Calculated properties

crystal	space group	case	functional	remark	result	measured
Dy2HfS5	Pnma, no. 62	temp. 600 K	r2SCAN meta-GGA	-	phonon frequency below which 50% of the heat is carried for a grain size of 100 nm 50 cm⁻¹; phonon frequency below which 90% of the heat is carried for a grain size of 100 nm 126 cm⁻¹	-
V3Te4	C2/m, no. 12	-	r2SCAN meta-GGA	-	volume per atom 24.5 Å3/atom	volume 22.29 Å³/atom (diffraction)
CuAuAl2Te4	I-4, no. 82	-	r2SCAN+rVV10	-	isochoric specific heat capacity (298 K) 0.228 kJ/(kg K)	-
YNbO4	P2/c, no. 13	-	r2SCAN meta-GGA	-	wavenumber of the highest-lying longitudinal polar phonon 842 cm⁻¹	-
La2AgGaSe5	Cmc2_1, no. 36	temp. 300 K	r2SCAN+rVV10	-	median heat-carrier MFP 14 nm; κ-weighted median phonon speed 1.7 km/s; median lifetime of heat-carrying phonons 7.0 ps	-
Ba3Zn3(TeO6)(PO4)2	P321	electrons	HSE06 + spin-orbit coupling	-	peak thermoelectric power factor per relaxation time at 300 K 2.9 ×10¹⁰ W/(m K² s); peak thermoelectric power factor per relaxation time at 600 K 7.7 ×10¹⁰ W/(m K² s); peak thermoelectric power factor per relaxation time at 900 K 13 ×10¹⁰ W/(m K² s)	-
WMo	Cmmm	-	r2SCAN meta-GGA	-	single-axis rms displacement u_rms (W, 298 K) 0.047 Å; single-axis rms displacement u_rms (Mo, 298 K) 0.049 Å	-
ordered Sr0.5Ca0.5N	C2/m, no. 12	-	r2SCAN meta-GGA	without LO-TO splitting	highest optical phonon frequency at Γ 1498 cm⁻¹	-
ZnIn2SnO6	R3	-	r2SCAN meta-GGA	-	average frequency weighted by the Zn partial VDOS 162 cm⁻¹; average frequency weighted by the In partial VDOS 174 cm⁻¹; average frequency weighted by the Sn partial VDOS 211 cm⁻¹; average frequency weighted by the O partial VDOS 436 cm⁻¹	-
CdSb2	I4_122, no. 98	temp. 600 K	r2SCAN+rVV10	-	median heat-carrier MFP 18 nm; κ-weighted median phonon speed 1.5 km/s; median lifetime of heat-carrying phonons 9.7 ps	-
SrMn6O11	Cmc21	-	r2SCAN+U	-	average frequency weighted by the Sr partial VDOS 116 cm⁻¹; average frequency weighted by the Mn partial VDOS 293 cm⁻¹; average frequency weighted by the O partial VDOS 435 cm⁻¹	-
YCrS3	Pnma	-	r2SCAN and HSE06	-	wavenumber of the highest-lying longitudinal polar phonon 380 cm⁻¹	-
ZnGeF6	P-31c, no. 163	temp. 600 K	r2SCAN meta-GGA	-	frequency ω at which the normalized cumulative κ_L reaches 50% 59 cm⁻¹; frequency ω at which the normalized cumulative κ_L reaches 90% 191 cm⁻¹	-
La3RuI3	P21/m	-	r2SCAN + spin-orbit coupling	The undoped crystal's own electrons and holes change the coefficient by 10 μV/K or more up to 10²⁰ per cm³ at 300 K, up to 10²⁰ at 600 K and up to 10²¹ at 900 K, and the second set's often at heavier doping and lower temperature too. Those values hang on the overlap, and on giving electrons and holes the same relaxation time. r2SCAN can close a real gap. HSE06 gives these bands a gap of 0.14 eV	300 K conductivity-to-relaxation-time ratio (undoped) 11 ×10¹⁸ per Ω m s; 600 K conductivity-to-relaxation-time ratio (undoped) 22 ×10¹⁸ per Ω m s; 900 K conductivity-to-relaxation-time ratio (undoped) 29 ×10¹⁸ per Ω m s	-
ZnIrSbO6	P42nm	at 300 K	r2SCAN meta-GGA	-	a-axis κ_ph within one 100 nm crystallite 9.4 W m⁻¹ K⁻¹; b-axis κ_ph within one 100 nm crystallite 9.4 W m⁻¹ K⁻¹; κ_L ∥ c (within one 100 nm grain) 10 W m⁻¹ K⁻¹	-
CuCoSnS4	Imma	holes	r2SCAN + spin-orbit coupling	The undoped crystal's own electrons and holes change the coefficient by 10 μV/K or more up to 10¹⁹ per cm³ at 600 K and up to 10²⁰ at 900 K, and the second set's often at heavier doping and lower temperature too. Those values, of which some even have their sign reversed, hang on the gap, and on giving electrons and holes the same relaxation time. r2SCAN usually makes a gap too narrow	S (600 K, doping 1e+18 cm⁻³) -26 uV/K; S (600 K, doping 1e+19 cm⁻³) 501 uV/K; S (600 K, doping 1e+20 cm⁻³) 358 uV/K; S (600 K, doping 1e+21 cm⁻³) 179 uV/K	-
YAgTe2O8	I-4, no. 82	temp. 600 K	r2SCAN meta-GGA	-	frequency ω at which the normalized cumulative κ_L reaches 50% 50 cm⁻¹; frequency ω at which the normalized cumulative κ_L reaches 90% 233 cm⁻¹	-
PtSbSe	P213	-	r2SCAN meta-GGA	-	median phonon energy weighted by contribution to the resistivity at 77 K 11 meV	-
Bi2Sn3Se6	R-3m, no. 166	-	r2SCAN + spin-orbit coupling	The undoped crystal's own electrons and holes change the coefficient by 10 μV/K or more up to 10¹⁹ per cm³ at 300 K, up to 10²⁰ at 600 K and up to 10²⁰ at 900 K, and the second set's often at heavier doping and lower temperature too. Those values hang on the overlap, and on giving electrons and holes the same relaxation time. r2SCAN can close a real gap. HSE06 gives these bands a gap of 0.06 eV	σ_aa/τ at zero doping and T = 300 K 2.1 ×10¹⁸ per Ω m s; σ_aa/τ at zero doping and T = 600 K 6.4 ×10¹⁸ per Ω m s; σ_aa/τ at zero doping and T = 900 K 11 ×10¹⁸ per Ω m s	-
InAl3(BO3)4	R32, no. 155	-	r2SCAN meta-GGA	-	ω_max 1465 cm⁻¹; highest longitudinal-optic mode frequency at the Brillouin zone centre 1453 cm⁻¹; average phonon frequency 589 cm⁻¹; equivalent Debye temperature for the first phonon frequency moment 1130 K; largest phonon DOS gap 213 cm⁻¹; zero-point vibrational energy (ZPVE) 109.5 meV per atom	-
RbZnBe3F9	P-6c2, no. 188	CB electrons	HSE06 + spin-orbit coupling	-	S (900 K, doping 1e+18 cm⁻³) -574 uV/K; S (900 K, doping 1e+19 cm⁻³) -376 uV/K; S (900 K, doping 1e+20 cm⁻³) -190 uV/K	-
CsGdSiS4	P2_12_12_1, no. 19	-	r2SCAN+rVV10	-	average frequency weighted by the Cs partial VDOS 56 cm⁻¹; average frequency weighted by the Gd partial VDOS 101 cm⁻¹; average frequency weighted by the Si partial VDOS 402 cm⁻¹; average frequency weighted by the S partial VDOS 242 cm⁻¹	-
In2SeS	P3m1	-	r2SCAN + spin-orbit coupling	The undoped crystal's own electrons and holes change the coefficient by 10 μV/K or more up to 10¹⁸ per cm³ at 900 K, and the second set's often at heavier doping and lower temperature too. Those values hang on the gap, and on giving electrons and holes the same relaxation time. r2SCAN usually makes a gap too narrow. HSE06 gives these bands a gap of 1.04 eV	intrinsic carrier concentration at 600 K 1.3e+16 cm⁻³; intrinsic carrier concentration at 900 K 3.6e+17 cm⁻³	-
Sr2FeCrAsO3	P4/nmm, no. 129	-	r2SCAN meta-GGA	-	E_hull 0.0 meV per atom; E_coh 5.04 eV/atom; theoretical density 5.52 g/cm3	-